compound; symmetry; theory; atomic volume [Å³ per atom]; experiment
orthorhombic V2C; -; rVV10; 11.1; volume 10.99 Å³/atom (diffraction)
7M-Ca2Ta2O7; -; B3LYP; 13.2; Ca2Ta2O7 (Fd-3m): volume 12.67 Å³/atom (diffraction)
Ba5Nb4O15; P-3m1; PBE; 14.7; volume 14.28 Å³/atom (298 K, diffraction)
cubic KNbO3; -; vdW-DF-cx; 12.8; KNbO3 (P4mm): volume 12.98 Å³/atom (diffraction)
eulytite (Bi4Si3O12); -; rev-vdW-DF2; 14.5; volume 14.28 Å³/atom (diffraction)
Th7Rh3; P63mc; AM05; 26.2; volume 27.40 Å³/atom (diffraction)
monoclinic KClO3; -; r²SCAN+D4; 16.6; volume 17.05 Å³/atom (diffraction)
η-AuSn4; Ccce; revPBE+D3; 24.7; AuSn4 (Aea2): volume 24.84 Å³/atom (diffraction)
ferroelectric SrBi2Nb2O9; -; r2SCAN; 13.9; volume 13.53 Å³/atom (diffraction)
ZrAu2; I4/mmm; MACE-MPA-0 (a learned potential that was trained on PBE), at its own relaxed structure and not DFT's; 19.2; -
β-PbO2; -; rev-vdW-DF2; 14.6; volume 13.88 Å³/atom (diffraction)
CsCdInTe3; C2/c; vdW-DF-cx; 39.8; volume 39.58 Å³/atom (293 K, diffraction)
GdIn3; Pm-3m; r²SCANh; 24.8; -
beta-K3AlF6; -; r²SCAN0; 14.9; -
cubic Hf3N4; I-43d; r²SCAN+D4; 10.7; volume 10.75 Å³/atom (diffraction)
cubic Laves phase ZrMo2; -; LAK; 19.0; volume 18.36 Å³/atom (diffraction)
GdScS3; Pnma; rVV10; 21.9; volume 21.24 Å³/atom (diffraction)
Ba4Ru3O10; Cmce; LAK; 15.4; -
YbFe2O4; R-3m; optB88-vdW; 12.3; volume 12.33 Å³/atom (diffraction)
orthorhombic BiTaO4; -; r2SCAN; 13.9; volume 13.72 Å³/atom (diffraction)
spinel HgCr2S4; -; r2SCAN; 19.5; -
chalcopyrite ZnSiP2; I-42d; r²SCAN0; 18.9; -
Ba2In2Se5; Pbca; HSE06; 31.7; volume 30.57 Å³/atom (diffraction)
FeB-type YPt; Pnma; vdW-DF2; 24.1; -
Sc5Ga3; P63/mcm; optB88-vdW; 20.8; -
SrHfO3; Pnma; vdW-DF3-opt2; 13.7; -
colquiriite LiCaAlF6; -; B3LYP; 11.9; volume 11.63 Å³/atom (diffraction)
Cd4P2I3; Pbca; optB88-vdW; 29.6; volume 28.83 Å³/atom (diffraction)
chalcopyrite AgGaTe2; -; rev-vdW-DF2; 30.9; volume 29.51 Å³/atom (diffraction)
AlB2-type NbB2; -; MACE-MPA-0 (a learned potential that was trained on PBE), at its own relaxed structure and not DFT's; 9.5; -
Sr2SnSe5; P21212; r²SCAN0; 27.5; volume 26.77 Å³/atom (293 K, diffraction)
hexagonal ReB2; P63/mmc; PET-MAD (a learned potential that was trained on r²SCAN), at its own relaxed structure and not DFT's; 9.1; volume 9.08 Å³/atom (diffraction)